Computed values

1. InCl3 [No. 12]: rev-vdW-DF2 density 3.43 g/cm3, energy relative to competing phases -273 meV/atom [lab value: density = 3.46 g/cm³ (298 K)]
2. HfBeF6 [No. 15]: HSE06, on the structure from r2SCAN, of the electrons alone, at long wavelengths HSE06 refractive index 1.422, optical birefringence from the HSE06 hybrid functional 0.040
3. GaNaTe2 [No. 122]: r2SCAN+rVV10 magnetization M 0.00 μB per atom
4. RbAu5 [P6/mmm]: r²SCAN cell volume per atom 22.0 A^3/atom [lab value: volume = 21.30 Å³/atom (diffraction)]
5. CuThPO [No. 166]: r²SCAN E_f -2.08 eV/atom
6. ScCdRbTe3 [No. 160]: r²SCAN (remark: without LO-TO splitting) ω_max(Γ) 225 cm^-1
7. Li2NiSi [R-3m]: r²SCAN width of the photon-energy interval showing hyperbolic behaviour 0.00 eV, metric chroma (C*) 15, CIELAB lightness 74, a* value 1, b* component in CIE L*a*b* color space 15, lowest plasma energy E_p over electric-field directions 4.24 eV
8. Li3NiMnO5 [C2/m]: r2SCAN+U E_f -1.91 eV/atom